Simulation summary

According to HISS, the (11-20) surface of SnZrBr6 (R-3) (10.2 Å film) has a theoretical smallest direct gap of 3.219 eV.
According to r2SCAN+rVV10, the (11-20) surface of Ga2Al3PAs4 (R3m) (8.0 Å film) has a theoretical smallest direct gap of 1.795 eV.
According to HISS, a (100)-oriented surface of RbAgO<sub>2</sub> (Cmcm, No. 63) (film 4.6 angstroms in thickness) has a theoretical smallest direct gap of 3.967 eV.
At the HISS level, NH<sub>4</sub>At (P-43m, No. 215) shows a theoretical smallest direct gap of 3.906 eV.
At the HSE06 level, a (100)-oriented slab of BaZnTiSe<sub>4</sub> (film thickness ~12 Å, plane indexed on the ordered lattice) shows a theoretical smallest direct gap of 2.830 eV.
According to HISS, MgCdZn<sub>2</sub>Se<sub>4</sub> (Cm, No. 8) has a theoretical smallest direct gap of 2.655 eV.
At the HISS level, Fr<sub>5</sub>AuBr<sub>4</sub> (I4/mmm, No. 139) shows a theoretical smallest direct gap of 2.999 eV and a hole mass (harmonic mean over directions) of 0.724 m_e.
According to LDA, Cd<sub>2</sub>Hg<sub>2</sub>ZnS<sub>5</sub> (I-4m2, No. 119) has a theoretical smallest direct gap of 0.578 eV.
At the HSE06 level, a (11-20)-oriented surface of RbNaHg<sub>2</sub>Br<sub>6</sub> (R-3, No. 148) (film 14.2 angstroms in thickness) (remark: doubtful: the cells may differ in a second way, such as a distortion that only some of them made, so their differences needn't come from the stated change) shows a theoretical smallest direct gap of 3.578 eV.
According to HSE06+D3, BiRhBr<sub>6</sub> (C2, No. 5) has a theoretical smallest direct gap of 2.607 eV.
According to HSE06+D3, a sheet of SbSeCl (R-3m) (5 layers) has a theoretical smallest direct gap of 1.471 eV and a hole mass (harmonic mean over directions) of 3.109 m_e.
At the N12 level, CdO (Pm-3n) shows a theoretical smallest direct gap of 0.583 eV. In experiments on CdO (Fm-3m), the smallest direct gap is 2.26 eV (polycrystal, optical, degenerate n-type, annealed at 900 C, Burstein-shifted, photocurrent spectroscopy).
At the HISS level, a (100)-oriented surface of HfGeO<sub>4</sub> (P-42<sub>1</sub>m, No. 113) (film 4.6 angstroms in thickness) shows a theoretical smallest direct gap of 5.461 eV.
According to HSE06@PBE, the (100) face of orthorhombic Zn3SSeTe (Imm2) (8.1 Å thick layer) has a theoretical smallest direct gap of 2.430 eV.
At the HSE06 level, a (100)-oriented surface of GaTaO<sub>4</sub> (C2/m, No. 12) (film 18.0 angstroms in thickness) shows a theoretical smallest direct gap of 3.492 eV.
At the HISS level, the (11-20) surface of UBi2O6 (P-3m1) (7.7 Å film) shows a theoretical smallest direct gap of 3.736 eV.
At the HISS level, a (101)-oriented surface of ordered In<sub>0.5</sub>Ga<sub>0.5</sub>Te (I4/mcm, No. 140) (film 10.4 angstroms in thickness) shows a theoretical smallest direct gap of 0.877 eV.
At the HISS level, SnHgSe2 (R3m) shows a theoretical smallest direct gap of 0.806 eV.
At the optB88-vdW level, a sheet of Hf4TiSSe9 (Cm) (2 layers) shows a theoretical smallest direct gap of 0.252 eV.
At the HSEsol+SOC level, the (11-20) surface of InGa3PAs3 (R3m) (10.1 Å film) shows a theoretical smallest direct gap of 1.584 eV.
At the HSE06 level, the (110) surface of CaSiN2 (I-42d) (7.4 Å film) shows a theoretical smallest direct gap of 3.765 eV. Experimentally, bulk CaSiN2 (Pbca) has an optical gap of 4.5 eV (at an unstated temperature, by diffuse reflectance).
At the PBEsol level, Ca<sub>2</sub>AsH (P4/nmm, No. 129) shows a theoretical smallest direct gap of 1.346 eV.
At the HSE06 level, a (100)-oriented surface of Rb<sub>2</sub>AgPS<sub>4</sub> (P-1, No. 2) (film 11.5 angstroms in thickness) shows a theoretical smallest direct gap of 3.426 eV. Experiment gives bulk Rb2AgPS4 (P-1) a band gap of 2.6 eV (298 K, diffuse reflectance).
At the HSE12s level, a (10-10)-oriented surface of SnBr<sub>2</sub> (P6<sub>3</sub>/m, No. 176) (film 14.3 angstroms in thickness) shows a theoretical smallest direct gap of 3.264 eV. Experimentally, bulk SnBr2 (Pnma) has a band gap of 3.4 eV (powder, 300 K, diffuse reflectance).